Computed values

With PBE, we obtain for Zn2SO (P-4m2) a theoretical band gap of 0.5 eV. Experimentally, ZnO0.5S0.5 (alloy) has a band gap of 2.6 eV (films by pulsed laser deposition and ALD).
Calculations on the (110) fcc copper surface (7.5 Å film) with r2SCAN+rVV10 yield a theoretical band gap of 0.0 eV. Measurements on bulk Cu (Fm-3m) find a band gap of 0 eV (a metal, no gap).
With HSEsol, we obtain for the (001) diamond cubic elemental silicon surface (9.6 Å film, hydrogen-capped) a theoretical band gap of 1.9 eV. In the lab, bulk Si (cubic, Fd-3m) shows a band gap of 1.11 eV.
Calculations on Ge6SiC3 (Cm) with LDA yield a theoretical band gap of 0.0 eV.
Calculations on HfZr3TiN5 (Imm2) with r2SCAN+rVV10 yield a theoretical band gap of 0.0 eV.
Calculations on Ga4Al2P3SbAs2 (Cm) with LDA yield a theoretical band gap of 0.7 eV.
Calculations on Ge2Sb2Se3S2 (Cm) with HSE06 (remark: doubtful: the gap is so narrow that the bands may be crossed or inverted) yield a theoretical band gap of 0.1 eV.
Calculations on a sheet of PbSnBr4 (C2/m) (2 layers) with HSE06@PBE yield a theoretical band gap of 3.0 eV.
Calculations on zinc blende boron monophosphide with GW (G0W0@PBE) yield a theoretical band gap of 2.0 eV. As measured, it has a band gap of 2.0 eV (adamantine, 300 K).
With HSE06@PBE, we obtain for the (100) CsNa2BO3 surface (Pmmn) (5.9 Å film) a theoretical band gap of 3.2 eV.
Calculations on the (110) thortveitite-type magnesium diarsenate surface (15.3 Å film) with PBE yield a theoretical band gap of 3.4 eV.
With PBEsol, we obtain for Sc3AlN4 (P-43m) a theoretical band gap of 2.5 eV.
With r2SCAN+rVV10, we obtain for an isolated sheet of α-titanium(III) chloride (1 layer) a theoretical band gap of 0.3 eV.
With PBE, we obtain for the (11-20) RuMo surface (R-3m) (6.9 Å film) a theoretical band gap of 0.0 eV. Experiment gives bulk Mo0.5Ru0.5 (alloy) a band gap of 0 eV (a metal, no gap).
Calculations on the (010) AgTlSe surface (Pnma) (4.7 Å film) with HSE06@PBE yield a theoretical band gap of 1.8 eV.
With PBE, we obtain for the (001) baddeleyite-type titania surface (10.0 Å film) a theoretical band gap of 2.7 eV. As measured, bulk TiO2 (phase not stated) has a band gap of 3.2 eV.
With optB86b-vdW+U, we obtain for WTiO4 (Pmma) a theoretical band gap of 0.0 eV.
Calculations on the (001) HAlO2 surface (Pa-3) (9.5 Å film) with HSE06@PBE yield a theoretical band gap of 6.0 eV.
Calculations on the (110) chalcopyrite AGS surface (10.0 Å film) with revPBE yield a theoretical band gap of 1.8 eV. Experimentally, bulk AgGaS2 (I-42d) has a band gap of 2.7 eV.
With PBE0@PBE, we obtain for the (001) tetragonal lead(II) tungstate surface (6.0 Å film) a theoretical band gap of 5.5 eV. As measured, bulk PbWO4 (scheelite, I41/a) has a band gap of 3.9 eV.
Calculations on the (11-20) La2YLuO6 surface (P3m1) (5.7 Å film) with PBE (remark: doubtful: the cell's symmetry or starting geometry may have kept it from a lower structure) yield a theoretical band gap of 2.4 eV.
With PBE+D3(BJ), we obtain for Bi2Sb2Se3Te3 (Cm) a theoretical band gap of 0.2 eV.
Calculations on the (110) MnFeNi2 surface (Pmmm) (6.3 Å film) with PBE yield a theoretical band gap of 0.0 eV.
Calculations on an isolated sheet of Sb2Se3 (antimony(III) selenide) (Pnma) (2 layers) with HSE06@PBE yield a theoretical band gap of 1.2 eV. Experimentally, bulk Sb2Se3 (Pnma) has a band gap of 1.2 eV (300 K).